Computed values

## MgZnV2F10 (C2)
DFT-HSE06 results
net spin moment: 0.29 μ_B/atom

## Co5Pt (P2/m, #10)
DFT-PBEsol results
net spin moment: 1.46 μ_B/atom

## EuO, (110) thin film, about 9 Å thick
DFT-r2SCAN results
net spin moment: 3.50 μ_B/atom

## HfVS4 (P2/m, #10), nanosheet, 2 layers
DFT (LDA) results
net spin moment: 0.13 μ_B/atom

## Fe6Co4NiPd (I4/mmm, #139)
PW91 results
net spin moment: 2.06 μ_B/atom

## full-Heusler Co2MnSi, (110) facet, 7.9 Å film
DFT-PBE results
net spin moment: 1.12 μ_B/atom

## SrFe2As2 (I4/mmm, #139), (101) facet, 11.1 Å film
DFT-PBEsol results
net spin moment: 0.34 μ_B/atom

## Fe2Pt3Ni (P2/m, #10), (001) facet, 19.8 Å film
DFT-PBE results
net spin moment: 1.31 μ_B/atom

## ZrVSe2Te2 (Pm, #6)
DFT-r2SCAN results
net spin moment: 0.24 μ_B/atom

## Co3Au (Pm-3m), (111) surface, 8.4 Å film
DFT-PBE results
net spin moment: 1.35 μ_B/atom

## Heusler MnNi2Ge (Fm-3m, #225), (110) facet, 8.1 Å film
DFT (LDA) results
net spin moment: 1.06 μ_B/atom

## FeB-type MnB
DFT-PBE results
net spin moment: 0.89 μ_B/atom
experiment: saturation moment per atom 0.915 μB (orthorhombic FeB-type, ceramic, 5 K, SQUID magnetic hysteresis)

## α-Co, (0001) facet, 6.0 Å film
DFT (LDA) results
net spin moment: 1.62 μ_B/atom

## γ-Ni, (111) facet, 6.0 Å film
DFT-PBEsol results
remark: doubtful
net spin moment: 0.72 μ_B/atom

## Eu2SeS (P4/mmm, #123)
DFT-PBEsol results
net spin moment: 3.46 μ_B/atom

## MnFe2CoNi2 (P2/m, #10)
DFT (LDA) results
net spin moment: 1.92 μ_B/atom